Computed values

With GW (G0W0@PBE), we obtain for monoclinic Ba2BiTaO6 a calculated VBM–CBM gap of 3.44 eV. As measured, Ba2BiTaO6 (R-3) has a band gap of 3.2 eV (film, 40 nm, optical absorption).
Calculations on GaAlSb2 (#160) with PBE0@PBE (remark: doubtful: the k-mesh, or the interpolation on it, may be too coarse) yield a calculated VBM–CBM gap of 1.49 eV.
With mBJ, we obtain for LuAgOS (#119) a calculated VBM–CBM gap of 1.06 eV.
Calculations on PdFe3 (#65) with DFT (PBEsol) yield a calculated VBM–CBM gap of 0.00 eV.
Calculations on HfZrGe2O8 (#21) with DFT (PBE) yield a calculated VBM–CBM gap of 2.92 eV.
With GLLB-SC, we obtain for Li2Zn3Te4 (#215) (+1.6% (111) biaxial strain, out-of-plane dimension fixed) a calculated VBM–CBM gap of 2.05 eV.
With rVV10, we obtain for hexagonal GaP (+1.2% [11-20] uniaxial strain) a calculated VBM–CBM gap of 1.07 eV. When GaP (P63mc) is measured, the band gap is 2.19 eV (nanostructure, film, 10 K, photoluminescence excitation).
Calculations on Cs2FeCdC6N6 (#225) ((001) biaxial strain, ε = +2.4%) with DFT (PBE) yield a calculated VBM–CBM gap of 3.84 eV.
With PBE+D3(BJ), we obtain for Cd2HgZn3Te6 (#156) (ordering with P3m1 symmetry, 10% of pairs unlike) a calculated VBM–CBM gap of 0.25 eV.
Calculations on Na2Cd3Se4 (#215) with HSE06@PBE yield a calculated VBM–CBM gap of 1.78 eV.
Calculations on TiSiO4 (Fmmm) (at 6 GPa) with DFT (PBEsol) yield a calculated VBM–CBM gap of 3.53 eV.
Calculations on NiAs-type PtSb (#194) ((0001) biaxial strain, ε = +2%) with SCAN yield a calculated VBM–CBM gap of 0.00 eV. As measured, unstrained PtSb (B8_1, P63/mmc) has a band gap of 0 eV (a metal, no gap).
With HSE06@PBE, we obtain for HfZr3O8 (Cmmm) (at 2 GPa) a calculated VBM–CBM gap of 5.45 eV.
With rSCAN, we obtain for alpha-Ga4GeO8 a calculated VBM–CBM gap of 2.93 eV.
With HSE06@PBE, we obtain for Al4Se3S (#156) (at the lattice parameters of Ga4Se3S) a calculated VBM–CBM gap of 1.65 eV.
Calculations on MgZnO2 (#156) with DFT (PBEsol) yield a calculated VBM–CBM gap of 1.70 eV. In experiments on Mg0.5Zn0.5O (alloy), the band gap is 4.5 eV (film).
With DFT (LDA), we obtain for high quartz (SiO2) a calculated VBM–CBM gap of 5.52 eV. When SiO2 (phase not stated) is measured, the band gap is 8.95 eV.
With DFT (PBE), we obtain for In2GaAs3 (#119) ((001) biaxial strain, ε = -2.4%) a calculated VBM–CBM gap of 0.00 eV.
With HSE06@PBE, we obtain for GeSiO4 (#5) ((001) biaxial strain, ε = -2.4%) a calculated VBM–CBM gap of 6.09 eV.
Calculations on Ag2SnCl6 (Fm-3m) (on the lattice of K2SnCl6) with HSE06@PBE yield a calculated VBM–CBM gap of 3.11 eV.
Calculations on Ba2ZrTiO6 (#38) with hybrid DFT (HSE06) yield a calculated VBM–CBM gap of 4.25 eV. As measured, Ba2ZrTiO6 (alloy, Pm-3m) has a band gap of 3.3 eV (diffuse reflectance).
Calculations on W2CSi (R-3m) (at 3 GPa) with DFT (PBE) yield a calculated VBM–CBM gap of 0.00 eV.
Calculations on In3GaTeSe3 (#156) ((0001) biaxial strain, ε = -1.2%) with HSE06@PBE yield a calculated VBM–CBM gap of 1.09 eV.
With HSE03, we obtain for NaCuH2S2 (#49) ((010) biaxial strain, ε = +1%) a calculated VBM–CBM gap of 2.84 eV.
Calculations on W3MoS8 (P-6m2) (+1.5% biaxial strain in the (0001) plane) with GFN1-xTB (tight binding) yield a calculated VBM–CBM gap of 0.52 eV. As measured, Mo0.25W0.75S2 (alloy, P63/mmc) has a band gap of 2.27 eV (1 layer, 300 K, scanning tunnelling spectroscopy).
With B3LYP, we obtain for CuGaSSe (Cc) (+1.2% biaxial strain in the (100) plane) a calculated VBM–CBM gap of 1.66 eV. Measurements on unstrained CuGaSSe (I-42d) find an optical gap of 1.92 eV (absorption).
Calculations on Ga8Te2Se5S (P3m1) (-1.5% uniaxial strain along [11-20]) with PBE+D3(BJ) yield a calculated VBM–CBM gap of 0.28 eV.
Calculations on B2 MgAu (under an applied pressure of 4 GPa) with DFT (LDA) yield a calculated VBM–CBM gap of 0.00 eV.
Calculations on YTaO4 (#119) with PBE0 yield a calculated VBM–CBM gap of 4.75 eV. As measured, YTaO4 (phase not stated) has an optical gap of 5.0 eV (luminescence excitation spectrum).
With vdW-DF, we obtain for Pd3PtGe2Ga2 (#6) (at the lattice parameters of Pd3PtGe2Si2) a calculated VBM–CBM gap of 0.00 eV.
With HSE06@PBE, we obtain for NbS2Cl2 (#12) (-2.4% [100] uniaxial strain, lateral dimensions fixed) a calculated VBM–CBM gap of 2.33 eV. As measured, unstrained NbS2Cl2 (C2/m) has a band gap of 1.89 eV (single crystal, 298 K, indirect, optical absorption).
Calculations on Sn3S2Se4 (#156) (+1.5% [1-100] uniaxial strain, lateral dimensions fixed) with LAK yield a calculated VBM–CBM gap of 1.17 eV.